First-principles data

When bcc Ba (under uniaxial strain of -2.4% in the [111] direction) is calculated with DFT (PBEsol), the lattice constant a is 4.847 Å, the density is 4.006 g/cm³, the mean distance to the nearest neighbour is 4.126 Å, the shortest distance from Ba to its first shell of neighbours is 4.126 Å, the longest distance from Ba to its first shell of neighbours is 4.221 Å and the mean transverse strain is 0.120 %. Measurements on unstrained Ba (Im-3m) find a density of 3.65 g/cm³ (293 K). Measurements on unstrained Ba (cubic, Im-3m) find a = 5.019 Å. We ran rev-vdW-DF2 on BN (P-6m2) and found that its lattice constant a is 2.512 Å, its lattice constant c is 6.522 Å, its density is 2.312 g/cm³, its mean distance to the nearest neighbour is 1.450 Å, its shortest distance from N to its first shell of neighbours is 1.450 Å and its longest distance from N to its first shell of neighbours is 1.450 Å. As measured, BN (P-6m2) has a = 2.504, c = 6.674 Å (α-BN, graphite type). As measured, BN (phase not stated) has a density of 2.3 g/cm³ (pyrolytic). When Heusler TiCu2Al is calculated with DFT (PBEsol), the lattice constant a is 5.960 Å, the density is 6.335 g/cm³, the mean distance to the nearest neighbour is 2.581 Å, the shortest distance from Cu to its first shell of neighbours is 2.581 Å and the longest distance from Cu to its first shell of neighbours is 2.581 Å. When TiCu2Al (Fm-3m) is measured, a = 6.024 Å (diffraction). When CuAu-ordered GaP0.5As0.5 (P-4m2) ((001) plane strained biaxially by -1%) is calculated with DFT (PBEsol), the lattice constant a is 3.883 Å, the lattice constant c is 5.598 Å, the density is 4.828 g/cm³, the mean distance to the nearest neighbour is 2.378 Å, the shortest distance from As to its first shell of neighbours is 2.424 Å and the longest distance from As to its first shell of neighbours is 2.424 Å. We ran DFT (PBEsol) on Nb2C (P-3m1) and found that its lattice constant a is 3.110 Å, its lattice constant c is 4.947 Å, its density is 7.927 g/cm³ and its mean distance to the nearest neighbour is 2.180 Å. As measured, it has a = 3.128, c = 4.974 Å (Mo2C type, pseudohexagonal) and a density of 7.85 g/cm³ (Mo2C type, x-ray). We ran DFT (PBEsol) on ordered Ga0.5Al0.5P (P3m1) (pressurized to 2 GPa) and found that its lattice constant a is 3.817 Å, its lattice constant c is 6.288 Å, its density is 3.320 g/cm³, its mean distance to the nearest neighbour is 2.342 Å, its shortest distance from Ga to its first shell of neighbours is 2.342 Å and its longest distance from Ga to its first shell of neighbours is 2.346 Å. When YScInN3 (I4mm) is calculated with r2SCAN meta-GGA, the lattice constant a is 3.333 Å, the lattice constant c is 14.06 Å, the density is 6.179 g/cm³ and the mean distance to the nearest neighbour is 2.275 Å. When Mg3Sb2 (P-3m1) (under uniaxial strain of +2% in the [11-20] direction) is calculated with r2SCAN meta-GGA, the lattice constant a is 4.557 Å, the lattice constant c is 7.226 Å, the density is 3.985 g/cm³, the mean distance to the nearest neighbour is 2.867 Å, the shortest distance from Sb to its first shell of neighbours is 2.823 Å and the longest distance from Sb to its first shell of neighbours is 3.165 Å. In experiments on unstrained Mg3Sb2 (P-3m1), a = 4.57, c = 7.22 Å. In experiments on unstrained Mg3Sb2 (α, P-3m1), the density is 4.088 g/cm³. When cubic CdSe (F-43m) is calculated with DFT (PBEsol), the lattice constant a is 6.082 Å, the density is 5.650 g/cm³, the mean distance to the nearest neighbour is 2.634 Å, the shortest distance from Se to its first shell of neighbours is 2.634 Å and the longest distance from Se to its first shell of neighbours is 2.634 Å. In experiments on CdSe (F-43m), a = 6.08 Å (zincblende, 300 K) and the density is 5.74 g/cm³ (zincblende, 300 K). When ZnAl2O4 spinel (Fd-3m) (at 3 GPa) is calculated with DFT (PBEsol), the lattice constant a is 8.060 Å, the density is 4.652 g/cm³, the mean distance to the nearest neighbour is 1.914 Å, the shortest distance from Al to its first shell of neighbours is 1.910 Å, the longest distance from Al to its first shell of neighbours is 1.910 Å and the change in volume is -1.421 %. When ZnAl2O4 (gahnite, spinel, Fd-3m) at ambient pressure is measured, a = 8.085 Å (299 K, X-ray diffraction). When ZnAl2O4 (spinel, Fd-3m) at ambient pressure is measured, the density is 4.58 g/cm³. We ran DFT (PBEsol) on GaSb-I and found that its lattice constant a is 6.113 Å, its density is 5.567 g/cm³, its mean distance to the nearest neighbour is 2.647 Å and its mean distance from Ga to its 4 nearest neighbours is 2.647 Å. In experiments on it, a = 6.096 Å (zincblende, 298 K) and the density is 5.619 g/cm³ (single crystal, 293 K). When PbF2 (Fm-3m) (at 5 GPa) is calculated with DFT (PBEsol), the lattice constant a is 5.781 Å, the density is 8.430 g/cm³, the mean distance to the nearest neighbour is 2.503 Å, the shortest distance from F to its first shell of neighbours is 2.503 Å, the longest distance from F to its first shell of neighbours is 2.503 Å and the change in volume is -5.546 %. In experiments on PbF2 (cubic, Fm-3m) at ambient pressure, a = 5.951 Å (single crystal). In experiments on PbF2 (fluorite, Fm-3m) at ambient pressure, the density is 7.79 g/cm³ (300 K, X-ray density). We ran r2SCAN meta-GGA on AlB2N2P (P3m1) ((0001) plane strained biaxially by -1%) and found that its lattice constant a is 2.958 Å, its lattice constant c is 7.442 Å, its density is 3.169 g/cm³, its mean distance to the nearest neighbour is 1.651 Å, its shortest distance from Al to its first shell of neighbours is 1.839 Å and its longest distance from Al to its first shell of neighbours is 1.839 Å. When TiRuAgAl (I-4m2) is calculated with DFT (PBEsol), the lattice constant a is 3.735 Å, the lattice constant c is 8.507 Å, the density is 7.943 g/cm³ and the mean distance to the nearest neighbour is 2.641 Å. We ran DFT (PBEsol) on ordered Cd0.5Zn0.5O (P3m1) and found that its lattice constant a is 3.380 Å, its lattice constant c is 5.636 Å, its density is 6.247 g/cm³ and its mean distance to the nearest neighbour is 2.018 Å. We ran DFT (PBEsol) on rock salt KBr (Fm-3m) (pressurized to 1.5 GPa) and found that its lattice constant a is 6.385 Å, its density is 3.037 g/cm³, its mean distance to the nearest neighbour is 3.192 Å, its shortest distance from K to its first shell of neighbours is 3.192 Å, its longest distance from K to its first shell of neighbours is 3.192 Å and its change in volume is -7.623 %. Measurements on KBr (rock salt, Fm-3m) at ambient pressure find a = 6.59 Å (single crystal, X-ray diffraction). Measurements on KBr (rocksalt, Fm-3m) at ambient pressure find a density of 2.75 g/cm³. We ran DFT (PBEsol) on rock salt ZnO (pressurized to 3 GPa) and found that its lattice constant a is 4.252 Å, its density is 7.030 g/cm³, its mean distance to the nearest neighbour is 2.126 Å, its shortest distance from O to its first shell of neighbours is 2.126 Å, its longest distance from O to its first shell of neighbours is 2.126 Å and its change in volume is -1.524 %. Experimentally, ZnO (rock salt, Fm-3m) at ambient pressure has a density of 6.91 g/cm³. Experimentally, ZnO (rock-salt (NaCl), Fm-3m) has a = 4.28 Å (metastable, retained after pressure release, energy-dispersive X-ray diffraction). We ran r2SCAN meta-GGA on alpha-GeTe ((0001) plane strained biaxially by +0.75%) and found that its lattice constant a is 4.218 Å, its lattice constant c is 10.93 Å, its density is 5.923 g/cm³, its mean distance to the nearest neighbour is 2.827 Å, its shortest distance from Ge to its first shell of neighbours is 2.827 Å and its longest distance from Ge to its first shell of neighbours is 3.287 Å. Measurements on unstrained GeTe (R3m) find a density of 6.2 g/cm³ (approximate). Measurements on unstrained GeTe (rhombohedral, R3m) find a = 4.164, c = 10.69 Å (298 K, hexagonal axes). When KZnSb (P-6m2) ((0001) plane strained biaxially by +1.5%) is calculated with DFT (PBEsol), the lattice constant a is 4.555 Å, the lattice constant c is 5.283 Å, the density is 3.958 g/cm³, the mean distance to the nearest neighbour is 2.996 Å, the shortest distance from Sb to its first shell of neighbours is 2.630 Å and the longest distance from Sb to its first shell of neighbours is 2.630 Å. When ZrTa2C3 (Immm) is calculated with DFT (PBEsol), the lattice constant a is 3.185 Å, the lattice constant b is 4.515 Å, the lattice constant c is 9.573 Å, the density is 11.80 g/cm³ and the mean distance to the nearest neighbour is 2.233 Å. We ran DFT (PBEsol) on rock salt SrS (pressurized to 6 GPa) and found that its lattice constant a is 5.796 Å, its density is 4.084 g/cm³, its mean distance to the nearest neighbour is 2.898 Å, its shortest distance from Sr to its first shell of neighbours is 2.898 Å, its longest distance from Sr to its first shell of neighbours is 2.898 Å and its change in volume is -8.811 %. Experiment gives SrS (Fm-3m) at ambient pressure a density of 3.67 g/cm³ (x-ray). Experiment gives SrS (cubic, Fm-3m) at ambient pressure a = 6.02 Å. When SrGaSiH (P3m1) ((0001) plane strained biaxially by -2%) is calculated with DFT (PBEsol), the lattice constant a is 4.066 Å, the lattice constant c is 4.915 Å, the density is 4.399 g/cm³, the shortest distance from Sr to its first shell of neighbours is 2.389 Å, the longest distance from Sr to its first shell of neighbours is 2.389 Å and the strain normal to the (0001) plane is 1.530 %. When unstrained SrGaSiH (P3m1) is measured, a = 4.188, c = 5.003 Å (diffraction). When α-Zr (P63/mmc) (at 1.5 GPa) is calculated with DFT (PBEsol), the lattice constant a is 3.167 Å, the lattice constant c is 5.101 Å, the density is 6.839 g/cm³, the mean distance to the nearest neighbour is 3.138 Å, the shortest distance from Zr to its first shell of neighbours is 3.138 Å and the longest distance from Zr to its first shell of neighbours is 3.167 Å. When Zr (hcp, P63/mmc) at ambient pressure is measured, the density is 6506 kg/m³, or 6.506 g/cm³. When Zr (α, hcp, P63/mmc) at ambient pressure is measured, a = 3.23, c = 5.15 Å (phase stable below 840 C). We ran DFT (PBEsol) on CaF2 (Fm-3m) (+2% biaxial strain in the (111) plane) and found that its lattice constant a is 5.466 Å, its density is 3.179 g/cm³, its mean distance to the nearest neighbour is 2.323 Å, its shortest distance from Ca to its first shell of neighbours is 2.323 Å, its longest distance from Ca to its first shell of neighbours is 2.381 Å and its strain normal to the (111) plane is -1.874 %. Measurements on unstrained CaF2 (Fm-3m) find a = 5.463 Å. Measurements on unstrained CaF2 (fluorite, Fm-3m) find a density of 3.2 g/cm³.